First-principles data

Crystal; Space group; Case; Functional; Remark; Magnetic moment [μB/atom]; expt.
Mn3MoO6; R-3; -; hybrid DFT (HSE06); -; 1.50; -
CoIr4Zn; P4/mmm; -; SCAN+rVV10; -; 0.31; -
V4Fe7RhSi4; P-43m; -; DFT-LDA; -; 0.26; -
Ti4CrC2N3; R3m; -; DFT (r2SCAN); -; 0.21; -
Sr2NiTaO6; Fm-3m; -; DFT (PBEsol); -; 0.10; -
Sr3NiAs2O9; P-3m1; on the lattice of Sr3NiSb2O9; hybrid DFT (HSE06); -; 0.13; -
Gd6TaO12; R-3; -; TM; -; 2.16; -
SrCo3O4; Cmmm; -; WC; -; 0.63; -
UPSe; P4/nmm; +2.4% uniaxial strain along [001], other dimensions held; DFT (PBEsol); -; 0.71; unstrained UPSe (I4/mmm): saturation moment per atom 0.3433 μB (5 K, spontaneous moment from easy-axis magnetisation)
L21 MnCo2Sn; -; +1.5% biaxial strain in the (111) plane, other dimensions held; HSEsol; -; 1.57; unstrained MnCo2Sn (Fm-3m): saturation moment per atom 1.27 μB
O'3-NaNiO2; C2/m; -1.5% biaxial strain in the (001) plane; DFT (r2SCAN); -; 0.25; -
Co2PdPtNi5; P1; -; hybrid DFT (HSE06); -; 1.01; -
Hf2Mn2N; Cmmm; -; PBEsol+SOC; -; 0.83; -
mu-Nb6Co7; -; +2% uniaxial strain along [0001], other dimensions held; DFT (PBEsol); doubtful; 0.00; -
Pt12CoNi2; I4/m; -; DFT-LDA; -; 0.29; -
H2V2O5; C2/m; -; DFT (PBEsol); -; 0.22; -
ReTe2Cl12; P-1; -; PBEsol+SOC; -; 0.20; -
CoAu7; I4/mmm; -; DFT-LDA; not the ground state; 0.21; -
Fe7Pt; Cmmm; -; DFT (r2SCAN); -; 2.37; -
MnFePd2Ni4; P4/mmm; +1% biaxial strain in the (001) plane, other dimensions held; DFT (PBEsol); -; 1.24; -
SrMnO3; R-3c; -; DFT (r2SCAN); not the ground state; 0.60; -
CrGaBr2F; P4/mmm; spins alternating (001) planes; DFT (PBEsol); -; 0.00; -
Li2BaCrO4; I-42m; -; DFT (PBEsol); -; 0.25; -
Fe2CoPt3; P2/m; -; r2SCAN+rVV10; -; 1.62; -